Ni4GeSi3 (Pm) | revTPSS (remark: doubtful: it includes the strain energy of another functional's geometry) | heat of formation: -0.51 eV/atom
M'-type YTaO4, neutral H_i center, 24 atoms per supercell | PBEsol | calculated largest gap near EF: 3.872 eV | calculated HOMO-LUMO energy gap ΔEHL: 0.000 eV; vs measured: YTaO4 (P2/c): optical gap = 5.1 eV (at an unstated temperature, from absorption and luminescence, on a powder)
Ag2ClBr (R-3m), (11-20) surface plane, film thickness 5.9 Å | PBE+D3(BJ) | valence band maximum below the vacuum level: 5.43 eV
Mg4Zn3O7 (C2/m), (100) surface plane, film thickness 9.5 Å | r2SCAN | calculated lowest direct bandgap: 3.030 eV
Ir3Te4Se4 (P-1), S substituting for Se (3-fold site), 1 in 12 | PBEsol | lattice parameter a: 6.080 angstrom | length of lattice vector b: 6.133 angstrom | lattice constant c: 6.272 angstrom | average distance from the impurity site to the 3 nearest atoms: 2.453 angstrom | change in cell volume per atom: -0.473 %
SbTaS2Se2 (P-6m2), neutral Sb_Se center, 24 atoms per supercell | PBE+D3(BJ) | avg. 1NN radial relaxation around the defect (+ outward, − inward): 0.215 angstrom | maximum atomic displacement in the host lattice: 0.462 angstrom
TiTaSiGe (Cm) | PET-OMat-S (machine-learned potential) | bulk modulus B0: 142 GPa
MgSnP2 (I-42d), neutral Mg_Sn center, vs. pure elements, 32 atoms/cell | PBE | E_form: 1.22 eV
CuAu-ordered InGaSb2 | LDA (remark: doubtful: the k-mesh, or the interpolation on it, may be too coarse) | modulus of rigidity (Hill average): 21.26 GPa | Hill Young's modulus EH: 56.01 GPa | Poisson's ratio νH in the Hill approximation: 0.317 | polycrystalline longitudinal sound velocity: 3.716 km s⁻¹ | vt (polycrystal): 1.923 km s⁻¹ | Debye temperature ΘD from the average sound velocity: 204.2 K
HfSn3O8 (Pmmm), neutral V_Sn center (site 3 of 3), 24 atoms per supercell | r2SCAN | total spin moment per cell: 4 μB | largest atomic spin magnetic moment: 0.512 μB
Ga4Se3S (P3m1), neutral Li_i center, 32 atoms per supercell | PBE+D3(BJ) | maximum atomic displacement in the host lattice: 0.158 angstrom
Pd3P2S8 (P-3m1), ultrathin sheet, 3-layer slab | PBE+D3(BJ) | ⟨dNN⟩: 2.111 angstrom | z_max − z_min of the atomic positions: 23.34 angstrom | mean interlayer d-spacing: 7.303 angstrom
Sc4AlRu3 (Im-3m) | PET-OMat-S (machine-learned potential) | heat of formation: -0.53 eV/atom
SnO2, thin (110)-oriented layer, around 7 angstroms thick, outermost tin swapped out for hafnium | HSEsol | valence band maximum below the vacuum level: 7.29 eV
NaBiSe2 (Fd-3m) | PBE | average volume per atom: 27.5 Å³ per atom
PbSn4Te5 (I4/mmm), (110) surface plane, film thickness 9.7 Å | RPBE | electron affinity χ: 3.68 eV
Ti2MoAl (Fm-3m) | PBE | average DOS within approximately ±0.2 eV of the Fermi level: 0.702 states/eV per atom | average electron speed at the Fermi level: 3.205 10⁵ m/s
ZrMoN2 (P-6m2), (11-20) surface, 7.3 Å film | PBEsol | work function Φ: 2.88 eV
rutile MoO2 (P4_2/mnm) | PBE (remark: doubtful: it includes the strain energy of another functional's geometry) | heat of formation: -1.80 eV/atom; vs measured: formation enthalpy = -130 kcal/mol (tetragonal, TiO2 type, 298 K)
FeCoB2 (P2_1/m) | PBE | average DOS within approximately ±0.4 eV of the Fermi level: 0.654 states/eV per atom | spin polarization near the Fermi level: -52.05 % | largest atomic spin magnetic moment: 1.131 μB
Mo2S3Se (C2/m) | r2SCAN+D3(BJ) | average volume per atom: 18.6 Å³ per atom
TiMoN2 (P-6m2), (11-20) surface, 5.7 Å film | PBE | average DOS within approximately ±0.2 eV of the Fermi level: 0.738 states/eV per atom
Cs2Se3 (Cmc2_1) | PBE | reciprocal of the direction-averaged inverse hole effective mass: 2.605 m₀
In3PAsSb (Imm2), (100) surface, 10.9 Å film | r2SCAN | surface energy per unit area: 0.54 J/m²